First-principles data

r2SCAN meta-GGA gives CuNiSbS3 [P212121] a V/N of 19 Å³/atom. r2SCAN meta-GGA gives pyrite-type zinc diselenide [Pa-3] a V/N of 21 Å³/atom. r2SCAN meta-GGA predicts that Ga4C3 [R-3m] has a V/N of 12 Å³/atom. r²SCAN+rVV10 gives cadmium tetraphosphide (CdP4) [P41212] a V/N of 20 Å³/atom. As measured, CdP4 (P21/c) has a volume of 20.67 Å³/atom (diffraction). r2SCAN meta-GGA predicts that CoIn2Si2 [C2/m] has a V/N of 17 Å³/atom. r2SCAN meta-GGA predicts that olivine iron thiosilicate has a V/N of 18 Å³/atom. In experiments on it, the volume is 18.54 Å³/atom (diffraction). r²SCAN+rVV10 gives Bi4MgTe7 [P-3m1] a V/N of 34 Å³/atom. r2SCAN meta-GGA predicts that Ag2HgGeSeS3 [Pmn21] has a V/N of 24 Å³/atom. r²SCAN+U gives MgNi3B4O10 [P1] a V/N of 9 Å³/atom. r2SCAN meta-GGA predicts that rhombohedral tetraaluminium tricarbide has a V/N of 11 Å³/atom. Experimentally, it has a volume of 11.42 Å³/atom (diffraction). r2SCAN meta-GGA gives ordered MgTe0.5Se0.5 [R3m] a V/N of 30 Å³/atom. r²SCANh gives 2H-copper scandium oxide [P63/mmc] a V/N of 13 Å³/atom. Experiment gives CuScO2 (P63/mmc) a volume of 12.74 Å³/atom (290 K, diffraction). r²SCAN+U predicts that Li2NiMnTi2O8 [C2/m] has a V/N of 10 Å³/atom. r2SCAN meta-GGA gives Sr2La2O5 [C2/m] a V/N of 17 Å³/atom. r2SCAN meta-GGA predicts that KNdO2 [R-3m] has a V/N of 18 Å³/atom. r²SCAN+U predicts that SrCu(TeO3)2 [C2/c] has a V/N of 17 Å³/atom. As measured, SrCu(TeO3)2 (P4132) has a volume of 16.17 Å³/atom (diffraction).